Computed values

ordered Sc₀.₅In₀.₅N [#166]
functional: HSE06
theoretical minimum direct band gap: 3.454 eV

GeSi₂N₄ [#6], +1.5% equibiaxial strain in (001)
functional: HSE06@PBE
theoretical minimum direct band gap: 5.229 eV

Ga3AlN4 [Pm], -2.25% biaxial strain in the (001) plane, other dimensions held
functional: HSE06@PBE
theoretical minimum direct band gap: 3.816 eV
measured: Ga3AlN4 (alloy, P63mc): band gap 3.95 eV (film, 106 nm, 300 K, spectroscopic ellipsometry)

ZnHgI4 [P-4m2], -1.2% biaxial strain in the (001) plane
functional: HSE06@PBE
theoretical minimum direct band gap: 2.506 eV